When TaAs in P-62m is calculated with r2SCAN, the mean density of states in a window of roughly ±0.2 eV centred on E_F is 0.337 states/eV per atom, the ħω_p (directional average) is 2.440 eV, the in-plane Drude plasma frequency is 2.524 eV, the ħω_p,c is 2.262 eV, the directionally averaged resistivity–mean free path product is 28.84 10⁻¹⁶ Ω m² and the (ρλ)_ab is 26.21 10⁻¹⁶ Ω m².

When B2 RuAl in Pm-3m (+1.6% strain along [110], no Poisson relaxation) is calculated with PW91, the mean density of states in a window of roughly ±0.2 eV centred on E_F is 0.790 states/eV per atom and the average Fermi velocity is 5.549 10⁵ m/s.

When AlB2-type YB2 in P6/mmm is calculated with PW91, the mean density of states in a window of roughly ±0.2 eV centred on E_F is 0.321 states/eV per atom and the average Fermi velocity is 6.025 10⁵ m/s.

We ran PBEsol on Cu3Au-type Pt3Zn and found that its mean density of states in a window of roughly ±0.2 eV centred on E_F is 0.847 states/eV per atom, its average Fermi velocity is 4.493 10⁵ m/s, its ħω_p (directional average) is 6.467 eV and its directionally averaged resistivity–mean free path product is 6.780 10⁻¹⁶ Ω m².

When LaRu2P2 in I4/mmm is calculated with PW91, the mean density of states in a window of roughly ±0.2 eV centred on E_F is 0.549 states/eV per atom.

When L12 Pt3In (ε_biax = -1.5% in the (001) plane, all other strains zero) is calculated with PBE, the mean density of states in a window of roughly ±0.2 eV centred on E_F is 0.706 states/eV per atom and the average Fermi velocity is 4.107 10⁵ m/s.

We ran PBE+SOC on Heusler LiPd2Ge (uniaxially strained by -2% along [001]) and found that its mean density of states in a window of roughly ±0.2 eV centred on E_F is 0.439 states/eV per atom and its average Fermi velocity is 7.155 10⁵ m/s.

We ran PBEsol on SrSi in Cmcm (with the lattice vectors of CaSi) and found that its mean density of states in a window of roughly ±0.2 eV centred on E_F is 0.364 states/eV per atom.

We ran PBE on NiPd in I4_1/amd (with the lattice vectors of NiCu) and found that its mean density of states in a window of roughly ±0.2 eV centred on E_F is 1.334 states/eV per atom, its average Fermi velocity is 2.840 10⁵ m/s, its spin polarization near E_F is -69.70 % and its highest spin moment of any atom is 0.695 Bohr magnetons.

When gamma-TiAl in P4/mmm (at 10 GPa) is calculated with PBEsol, the mean density of states in a window of roughly ±0.2 eV centred on E_F is 0.858 states/eV per atom, the average Fermi velocity is 3.876 10⁵ m/s, the ħω_p (directional average) is 5.213 eV, the in-plane Drude plasma frequency is 5.383 eV, the ħω_p,c is 4.856 eV and the directionally averaged resistivity–mean free path product is 8.056 10⁻¹⁶ Ω m².

When fcc Ir (at 5 GPa) is calculated with PBE, the mean density of states in a window of roughly ±0.2 eV centred on E_F is 0.937 states/eV per atom, the average Fermi velocity is 7.730 10⁵ m/s, the ħω_p (directional average) is 10.51 eV and the directionally averaged resistivity–mean free path product is 3.716 10⁻¹⁶ Ω m². In experiments on Ir (Fm-3m), the product of resistivity and mean free path is 3.8 10⁻¹⁶ Ω m² (film, 295 K, by Fuchs' model, Fuchs-Sondheimer fit of resistivity against thickness).

We ran PW91 on Al in I41/amd and found that its mean density of states in a window of roughly ±0.2 eV centred on E_F is 0.502 states/eV per atom, its average Fermi velocity is 13.60 10⁵ m/s, its ħω_p (directional average) is 12.32 eV, its in-plane Drude plasma frequency is 11.91 eV, its ħω_p,c is 13.12 eV and its directionally averaged resistivity–mean free path product is 4.846 10⁻¹⁶ Ω m². Measurements on Al (Fm-3m) find a plasma energy of 14.76 eV (Drude fit to measurements, epsilon infinity taken as 1), a plasma energy of 14.76 eV (Drude parameter), a plasma energy of 14.98 eV and a product of resistivity and mean free path of 7.6 10⁻¹⁶ Ω m² (single crystal, by Fuchs' model, residual resistivity against thickness).

When TaW2 in I4/mmm (with the lattice vectors of TaNi2) is calculated with PBEsol, the mean density of states in a window of roughly ±0.2 eV centred on E_F is 0.485 states/eV per atom and the average Fermi velocity is 8.369 10⁵ m/s.

We ran PBE on TiNbCN in I4_1md and found that its mean density of states in a window of roughly ±0.2 eV centred on E_F is 0.355 states/eV per atom.

When shandite-type Ni3In2S2 is calculated with PBEsol, the mean density of states in a window of roughly ±0.2 eV centred on E_F is 0.468 states/eV per atom.

When NbCu in P6_3/mmc is calculated with vdW-DF2 (remark: doubtful), the mean density of states in a window of roughly ±0.2 eV centred on E_F is 0.909 states/eV per atom and the average Fermi velocity is 2.286 10⁵ m/s.

When C15 Laves phase BaRh2 is calculated with PBE, the mean density of states in a window of roughly ±0.2 eV centred on E_F is 1.322 states/eV per atom.

When CsCl-type ScRu is calculated with PBEsol, the mean density of states in a window of roughly ±0.2 eV centred on E_F is 0.902 states/eV per atom, the average Fermi velocity is 5.300 10⁵ m/s, the shear modulus (VRH average) is 57.41 GPa, the VRH-averaged elastic modulus E is 153.5 GPa, the elastic tensor component C11 is 257.0 GPa and the elastic tensor component C12 is 106.8 GPa. In the lab, ScRu (Pm-3m) shows a Young's modulus of 155 GPa (B2).

When D022 NbAl3 is calculated with LDA, the mean density of states in a window of roughly ±0.2 eV centred on E_F is 0.134 states/eV per atom.

We ran LDA on rock-salt LaAs in Fm-3m (remark: doubtful) and found that its mean density of states in a window of roughly ±0.2 eV centred on E_F is 0.130 states/eV per atom.

When Nb3In in Pm-3n is calculated with PBE, the mean density of states in a window of roughly ±0.2 eV centred on E_F is 1.607 states/eV per atom.

We ran r2SCAN on In2Cu in P-3m1 and found that its mean density of states in a window of roughly ±0.2 eV centred on E_F is 0.337 states/eV per atom.

We ran r2SCAN on LiCu2P2 in I4/mmm and found that its mean density of states in a window of roughly ±0.2 eV centred on E_F is 0.185 states/eV per atom, its ħω_p (directional average) is 4.903 eV, its in-plane Drude plasma frequency is 4.840 eV, its ħω_p,c is 5.027 eV, its directionally averaged resistivity–mean free path product is 17.21 10⁻¹⁶ Ω m² and its (ρλ)_ab is 17.57 10⁻¹⁶ Ω m².

We ran PBEsol on RuO2 in P4_2/mnm and found that its mean density of states in a window of roughly ±0.2 eV centred on E_F is 0.564 states/eV per atom, its ħω_p (directional average) is 3.664 eV, its in-plane Drude plasma frequency is 3.660 eV, its ħω_p,c is 3.672 eV, its directionally averaged resistivity–mean free path product is 11.59 10⁻¹⁶ Ω m² and its (ρλ)_ab is 11.86 10⁻¹⁶ Ω m². Experiment gives RuO2 (P42/mnm) a plasma energy of 5.22 eV (Drude term of Drude-Lorentz fit, bulk) and a plasma energy of 3.16 eV (in the basal plane, for light polarised along a, at 10 K and at room temperature, from optical reflectivity, on a single crystal).